Sn3Hf12AuO32 (P1) | DFT-r2SCAN (remark: the magnetic order is undecided) | maximum local magnetic moment: 0.37 μB | net magnetization: 0.02 T | lowest energy among non-FM spin configurations, referenced to FM: 0.0 meV per magnetic atom
CoFe4Ge2 (R-3m) | DFT-r2SCAN | maximum local magnetic moment: 2.74 μB | net magnetization: 1.53 T | abs((N_↑ − N_↓)/(N_↑ + N_↓)) at E_F: 32 % | lowest energy among non-FM spin configurations, referenced to FM: 23 meV per magnetic atom
GaCoNdH (P4/nmm) | DFT-r2SCAN (remark: 4f moments left out) | maximum local magnetic moment: 1.40 μB | net magnetization: 0.00 T | abs((N_↑ − N_↓)/(N_↑ + N_↓)) at E_F: 0.00 % | lowest energy among non-FM spin configurations, referenced to FM: -60 meV per magnetic atom
SnRu2U2 (P4/mbm) | DFT-r2SCAN | maximum local magnetic moment: 1.65 μB | net magnetization: 0.38 T | abs((N_↑ − N_↓)/(N_↑ + N_↓)) at E_F: 48 % | lowest energy among non-FM spin configurations, referenced to FM: 34 meV per magnetic atom
V2TeO6 (P42/mnm) | DFT-HSE06 | maximum local magnetic moment: 1.52 μB | net magnetization: 0.00 T | lowest energy among non-FM spin configurations, referenced to FM: -36 meV per magnetic atom
Pt3Rh2 (I4/mmm) | DFT-r2SCAN | maximum local magnetic moment: 0.74 μB | net magnetization: 0.00 T | abs((N_↑ − N_↓)/(N_↑ + N_↓)) at E_F: 0.00 % | lowest energy among non-FM spin configurations, referenced to FM: -8 meV per magnetic atom
Zr6CoY17O36 (P1) | DFT-r2SCAN (remark: the magnetic order is undecided) | maximum local magnetic moment: 1.88 μB | net magnetization: 0.00 T
LiGd2S3 (C2/c) | r²SCAN+rVV10 | maximum local magnetic moment: 7.06 μB | net magnetization: 0.00 T | abs((N_↑ − N_↓)/(N_↑ + N_↓)) at E_F: 0.00 % | lowest energy among non-FM spin configurations, referenced to FM: -15 meV per magnetic atom
Ru7Ba2O18 (P-1) | r²SCAN+U | maximum local magnetic moment: 1.42 μB | net magnetization: 0.00 T | lowest energy among non-FM spin configurations, referenced to FM: -128 meV per magnetic atom
CoZn4 (P213) | r²SCAN+rVV10 | maximum local magnetic moment: 1.02 μB | net magnetization: 0.00 T | abs((N_↑ − N_↓)/(N_↑ + N_↓)) at E_F: 0.00 % | lowest energy among non-FM spin configurations, referenced to FM: -15 meV per magnetic atom
CrCu16Sr7O24 (Cm) | DFT-r2SCAN | maximum local magnetic moment: 2.88 μB | net magnetization: 0.00 T | lowest energy among non-FM spin configurations, referenced to FM: -66 meV per magnetic atom
NiMgGe2O6 (C2/c) | r²SCAN+U | maximum local magnetic moment: 1.71 μB | net magnetization: 0.00 T | lowest energy among non-FM spin configurations, referenced to FM: -2 meV per magnetic atom
Li12ZnFe3H4P8O32 (P-1) | r²SCAN+U (remark: the magnetic order is undecided) | maximum local magnetic moment: 3.46 μB | net magnetization: 0.08 T | lowest energy among non-FM spin configurations, referenced to FM: 0.0 meV per magnetic atom
columbite-(Mn) (Nb2MnO6) | r²SCAN+U | maximum local magnetic moment: 4.21 μB | net magnetization: 0.00 T | lowest energy among non-FM spin configurations, referenced to FM: -1 meV per magnetic atom
Cr3B2 (P4/mbm) | DFT-r2SCAN | maximum local magnetic moment: 1.08 μB | net magnetization: 0.00 T | abs((N_↑ − N_↓)/(N_↑ + N_↓)) at E_F: 0.00 % | lowest energy among non-FM spin configurations, referenced to FM: -10 meV per magnetic atom
W8VBa7O32 (P1) | DFT-r2SCAN (remark: the magnetic order is undecided) | maximum local magnetic moment: 2.20 μB | net magnetization: 0.04 T | lowest energy among non-FM spin configurations, referenced to FM: 0.0 meV per magnetic atom
MnO2 (I4/m) | r²SCAN+U+rVV10 | maximum local magnetic moment: 2.58 μB | net magnetization: 0.00 T | lowest energy among non-FM spin configurations, referenced to FM: -22 meV per magnetic atom [measured: MnO2 (P42/mnm): ordered moment 2.34 μB (for Mn)]
Li16BeFe8B7O32 (C2) | DFT-HSE06 (remark: the magnetic order is undecided) | maximum local magnetic moment: 3.80 μB | net magnetization: 0.02 T | lowest energy among non-FM spin configurations, referenced to FM: -45 meV per magnetic atom
FeB2O4 (C2/c) | DFT-r2SCAN | maximum local magnetic moment: 3.51 μB | net magnetization: 0.00 T | lowest energy among non-FM spin configurations, referenced to FM: -10 meV per magnetic atom
CuAu-I-type IrMn | DFT-r2SCAN | maximum local magnetic moment: 3.42 μB | net magnetization: 0.00 T | abs((N_↑ − N_↓)/(N_↑ + N_↓)) at E_F: 0.00 % | lowest energy among non-FM spin configurations, referenced to FM: -185 meV per magnetic atom
Th3CoTe2 (Cmcm) | DFT-r2SCAN (remark: the magnetic order is undecided) | maximum local magnetic moment: 0.12 μB | net magnetization: 0.00 T | abs((N_↑ − N_↓)/(N_↑ + N_↓)) at E_F: 0.00 % | lowest energy among non-FM spin configurations, referenced to FM: -2 meV per magnetic atom
WRbCl6 (C2/c) | DFT-r2SCAN (remark: the magnetic order is undecided) | maximum local magnetic moment: 0.59 μB | net magnetization: 0.05 T | lowest energy among non-FM spin configurations, referenced to FM: 0.0 meV per magnetic atom
Ga2ZnSc3 (Cmcm) | DFT-r2SCAN | maximum local magnetic moment: 0.20 μB | net magnetization: 0.11 T | abs((N_↑ − N_↓)/(N_↑ + N_↓)) at E_F: 10 % | lowest energy among non-FM spin configurations, referenced to FM: 9 meV per magnetic atom
Fe4MgY (F-43m) | DFT-r2SCAN | maximum local magnetic moment: 2.68 μB | net magnetization: 1.13 T | abs((N_↑ − N_↓)/(N_↑ + N_↓)) at E_F: 49 % | lowest energy among non-FM spin configurations, referenced to FM: 34 meV per magnetic atom